* V₃FeAl₂C₂ (P3m1): PET-OMat-S (machine-learned potential) lowest q = 0 optical phonon frequency ν_opt (minus sign if imaginary) 96.68 1/cm
* C₃H₆CrN₂O₆ (P2₁/m), under 2 GPa: r2SCAN+rVV10 calculated bandgap 1.53 eV
* C₂HgN₂Se₂ (C2/m): SevenNet-0+D3(BJ) (machine-learned potential) mean atomic volume 21.4 Å³/atom
* B2 PdCu: HSE06 (remark: doubtful: it includes the strain energy of another functional's geometry) formation enthalpy -0.21 eV/atom; vs experimental value: formation enthalpy -25.3 kJ/mol, or -0.131 eV/atom